First-principles data

compound & space group & case & theory & lattice constant b [Å] & lattice constant c [Å] & density [g/cm³] & mean distance to the nearest neighbour [Å] & strain normal to the (010) plane [%] & observed \\
\hline
NaNO2 & Imm2 & +1% biaxial strain in the (010) plane & r²SCAN & 5.358 & 5.552 & 2.206 & 1.557 & -0.488 & NaNO2 (Imm2): a = 3.665, b = 5.358, c = 5.67 Å (diffraction, on the paper's own axes); unstrained NaNO2 (Imm2): density = 2.168 g/cm³ (given as specific gravity) \\